First-principles data

| Formula | Space group | Case | Theory | Remark | Result | measured |
|---|---|---|---|---|---|---|
| Co1 Fe7 | Fm3̄m | - | r²SCAN | - | density of states within about 0.2 eV of the Fermi level 0.852 states/eV per atom; spin polarisation near the Fermi level -70.37 %; largest spin moment on one atom 2.908 μB | - |
| La2 Ni3 Sb4 Zn1 | P4̄m2 | ε = +1% along [110], all other strain components zero | OFR2 | doubtful: the average over energy may be far from the value at the Fermi level itself, and can even change the other way | density of states within about 0.2 eV of the Fermi level 0.401 states/eV per atom | - |
| Ca2MgSbBi | Cmc21 | - | MACE-MPA-0 (machine-learned potential) | - | shear modulus (Hill average) 21.78 GPa; Young's modulus (Hill average) 54.03 GPa; Poisson's ratio (Hill average) 0.240; longitudinal speed of sound in a polycrystal 3.683 km/s; transverse speed of sound in a polycrystal 2.154 km/s; elastic Debye temperature 226.9 K | - |
| Ca1 La2 Zn6 | P6/mmm | - | mBEEF | - | computed band gap 0.00 eV | - |
| β-tetrathiafulvalene (C₆H₄S₄) | - | at a pressure of 0.5 GPa | HSE06+D3(BJ) | - | volume 13.5 Å³/atom | C6H4S4 (P-1) at ambient pressure: volume = 14.46 Å³/atom (100 K, diffraction) |
| MoB3 | R-3m | - | LDA | doubtful: it includes the strain energy of another functional's geometry | formation energy -0.33 eV/atom | - |
| O6 Sc1 Y3 | R3 | ε = +1.6% along [0001], all other strain components zero | GGA-PBEsol | - | energy relative to the unstrained cell 2.001 meV/atom; uniaxial stress, positive in tension 2.959 GPa | - |
| Se6 Sn1 V1 Zr1 | P3m1 | - | r2SCAN+rVV10 | - | magnetic moment 0.12 μB/atom | - |
| orthorhombic inverse perovskite Ca₃SiO | Pnma | -0.5% (010) biaxial strain | r²SCAN | - | computed smallest direct gap 0.300 eV | unstrained Ca3SiO (Pnma): band gap = 0.87 eV (powder, diffuse reflectance) |
| Mg1 Sn3 Sr2 | Cm | - | optB88-vdW | doubtful: it includes the strain energy of another functional's geometry | formation energy -0.56 eV/atom | - |
| Li1 Na1 S2 Zn1 | I4̄m2 | - | PET-MAD-S 1.6 (machine-learned potential) | - | formation energy -1.22 eV/atom | - |
| Kr | Fm3̄m | at a pressure of 2 GPa | PET-OMat-S+D3(BJ) (machine-learned potential) | - | volume 39.0 Å³/atom | - |
| Hg1 Pb1 Te3 Zn1 | I4mm | at a pressure of 2 GPa | PET-MAD-S 1.6 (machine-learned potential) | - | volume 28.1 Å³/atom | - |
| C₅H₅BrClN | Pca2₁ | at a pressure of 1 GPa | r2SCAN+D3(BJ) | - | volume 11.6 Å³/atom | C5H5BrClN (Pca21) at ambient pressure: volume = 12.89 Å³/atom (297 K, diffraction) |
| N4 Rb2 Ti1 W1 | I4̄ | - | GGA-PBEsol | - | hole mass (harmonic mean over directions) 0.676 m_e | - |
| V5CuC2 | Immm | - | PET-MAD-S 1.6 (machine-learned potential) | - | formation energy -0.37 eV/atom | - |